formula	space group	case	functional	remark	result	measured
RbCoSe₂	I4̄m2	-	HSE06	without LO-TO splitting	highest-frequency Γ mode without LO–TO splitting 272 cm^-1	-
Ti3Nb3Ir2	Pmm2	-	optB88-vdW	doubtful: it includes the strain energy of another functional's geometry	ΔEf -0.55 eV/atom	-
AgZn₂InO₄	I4̄2m	uniaxial strain ε = -3% along [110]	r²SCAN	without LO-TO splitting	highest-frequency Γ mode without LO–TO splitting 580 cm^-1	-
ZrRhPt	P63/mmc	-	HSE06	without LO-TO splitting	highest-frequency Γ mode without LO–TO splitting 190 cm^-1	-
MgPt₆Cu	Fm3̄m	-	SG4	-	bulk modulus K 239 GPa	-
Ca2C	Fm-3m	-	LDA	-	mean atomic volume 19.4 Å3/atom	-
HfZr₂Se₆	P3̄1m	-	r2SCAN+D3(BJ)	-	ΔEf -1.57 eV/atom	-
aluminium arsenide	-	-	HSE06+BSE	-	real part of the complex refractive index at 589 nm with excitonic effects 3.352	refractive index = 3.18 (at the band-gap energy)
scheelite-type ScVO4	I41/a	+1.5% biaxial strain in the (001) plane	MS-B86bl	-	calculated electronic band gap 2.59 eV	unstrained ScVO4 (I41/amd): optical gap = 3.49 eV (77 K, lowest band of the luminescence excitation spectrum)
Li₂Ga₂S₃Se	R3m	-	optB88-vdW	doubtful: it includes the strain energy of another functional's geometry	ΔEf -0.63 eV/atom	-
CsLiCdSe₂	I4̄m2	-	LDA	-	calculated electronic band gap 1.45 eV	-
BaAu₂In₂	I4/mmm	-	HSE06	-	electronic DOS in a window of about ±0.2 eV centered on the Fermi energy 0.480 states/eV per atom	-
Pb₃CdSnS₅	R3m	ε = +1% along [0001], all other strain components zero	r²SCAN	-	lowest q = 0 optical phonon frequency ν_opt (minus sign if imaginary) 19.60 cm^-1	-
Na2AcBiSe4	P2/m	-	B3PW91	-	mean atomic volume 29.1 Å3/atom	-
MgZn₄Te₂Se₃	Cm	-	r²SCAN	-	average of the 4 shortest interatomic distances from the Mg site 2.622 Å	-
MgAg2SiTe4	I-42m	-	r²SCAN	-	directionally averaged hole effective mass (harmonic mean) 0.286 mₑ	-
Ca₂Zn₃O₅	R3̄m	-	r²SCAN	doubtful	directionally averaged hole effective mass (harmonic mean) 0.993 mₑ	-
BaPt₃Ge₂	P6/mmm	-	LAK	doubtful: it includes the strain energy of another functional's geometry	ΔEf -0.66 eV/atom	-
NiSiGe	Pmn2₁	-	LDA	-	mean atomic volume 14.0 Å3/atom	-
CsGaSbH	P3m1	-	SevenNet-l3i5+D3(BJ) (machine-learned potential)	without LO-TO splitting	highest-frequency Γ mode without LO–TO splitting 1366 cm^-1	-
ZrPt₈	I4/mmm	-	HSE06	-	mean atomic volume 15.6 Å3/atom	-
PtCu₃	R3̄m	-	r²SCAN	-	ΔEf -0.07 eV/atom	PtCu3 (Pm-3m): formation enthalpy = -43.2 kJ/mol, or -0.112 eV per atom
In3GaAlN5	R3m	-	PBEsol	-	modulus of rigidity (Hill average) 64.48 GPa; Young's modulus (Voigt–Reuss–Hill average) 169.6 GPa; elastic stiffness c11 251.0 GPa; elastic stiffness c12 101.8 GPa; elastic stiffness c13 89.37 GPa; elastic stiffness c33 314.8 GPa	-
NbAgNi₄	F4̄3m	-	MACE-MPA-0 (machine-learned potential)	-	mean atomic volume 12.9 Å3/atom	-
InGaAl₂N₄	R3̄m	P = 20 GPa	HSE06	-	calculated electronic band gap 3.99 eV	-
hexagonal germanium(II) selenide	-	-	optPBE-vdW	-	calculated electronic band gap 0.19 eV	GeSe (P63mc): optical gap = 0.5 eV (nanostructure, doped, 295 K, synchrotron FTIR absorbance)
aluminum orthoniobate	Cmmm	uniaxial strain ε = -3% along [100]	HSE06	-	largest Nb–ligand distance in the first coordination shell 1.982 Å; average Poisson strain 0.281 %	-
PdPbF₆	R3̄	+1% (0001) biaxial strain	PBEsol	-	static k value 9.6	-
α-PbO	P4/nmm	-	LDA	-	mean atomic volume 19.0 Å3/atom	volume = 19.84 Å³/atom (diffraction)
cobalt arsenide sulfide	Pca2₁	-	HSE06	-	ΔEf -0.50 eV/atom	-
MgVO₃	Cmcm	uniaxial strain ε = -1% along [001]	PBEsol+U	-	highest spin magnetic moment among all atomic sites 1.038 μ_B	-
CaIn2TiO6	R3	-	r²SCAN	doubtful	directionally averaged hole effective mass (harmonic mean) 3.902 mₑ	-